DFT results

DFT (PBEsol) gives Mg2CdZnS4 in #166 an elastic constant C33 of 149.1 GPa, an elastic constant C44 of 41.42 GPa, a Poisson's ratio ν_H in the Hill approximation of 0.282, a longitudinal wave velocity of the polycrystalline aggregate of 5.825 km/s, a shear sound speed (polycrystalline) of 3.211 km/s and a Debye characteristic temperature from elastic data of 409.3 K.
DFT (PBE) predicts that rutile tin(IV) oxide has an elastic constant C33 of 374.7 GPa, an elastic constant C44 of 84.37 GPa, a Poisson's ratio ν_H in the Hill approximation of 0.289, a longitudinal wave velocity of the polycrystalline aggregate of 6.546 km/s, a shear sound speed (polycrystalline) of 3.564 km/s and a Debye characteristic temperature from elastic data of 508.5 K. Measurements on it find a C33 of 449.6 GPa (cassiterite (rutile structure), 298 K), a C44 of 103 GPa (single crystal, ultrasonic pulse superposition), a Poisson's ratio of 0.294 (rutile, 298 K, Hill average from single-crystal constants, ultrasonic pulse), a longitudinal speed of sound of 6.95 km/s (cassiterite, mean value for mineral), a transverse speed of sound of 3.818 km/s (rutile, 298 K, Hill average from single-crystal constants, ultrasonic pulse) and a Debye temperature of 555 K (single crystal, from elastic constants, from ultrasonic elastic constants).